DFT results

B2 AgMg [Pm3̄m] by PBEsol => crystal density 6.208 g/cm3, ⟨dNN⟩ 2.842 Å, a-axis lattice constant 3.282 Å, mean bond length between the Mg site and its 8 nearest neighbours 2.842 Å [experiment: density = 6.111 g/cm³ (beta', single crystal, 77 K), a = 3.313 Å (295 K)]
Co1 Pd2 [Immm], (001) plane strained biaxially by +2.25%, remaining dimensions unchanged by PBEsol => orbital magnetic moment of the most magnetic element 0.110 μ_B, mean in-plane stress (negative in compression) 9.327 GPa
Ge2 H4 O2 S1 Se1 [Pc] by HSE06+D3 => effective mass of electrons 0.71 m_e
Au3 In4 Sn1 [P4mm] by PBEsol => cell volume per atom 21.7 Å^3/atom
Li4 Mg1 P2 [P4₂/mnm] by PBEsol => theoretical Eg (direct) 0.462 eV
Al1 Be2 Ga1 P6 Si2 [P1] by HSE06 => theoretical Eg (direct) 2.718 eV, harmonic average of the effective mass of holes over crystal directions 0.376 m_e
Ca2 S4 Si1 [P2₁/m], in the unit cell of Sr₂SiS₄ by HSE06 (remark: doubtful) => harmonic average of the effective mass of holes over crystal directions 0.930 m_e
Cu3 Mg2 O6 Sb1 [R3̄c], -1.6% equibiaxial strain in (101̄0) by r2SCAN => a-axis lattice constant 5.370 Å, c-axis lattice parameter 33.91 Å, crystal density 5.457 g/cm3, ⟨dNN⟩ 1.873 Å, shortest Cu nearest-neighbour distance 1.822 Å, longest Cu–neighbour distance in the first coordination sphere 1.823 Å [experiment: unstrained Cu3 Mg2 O6 Sb1 (R-3c): a = 5.344, c = 34.327 Å]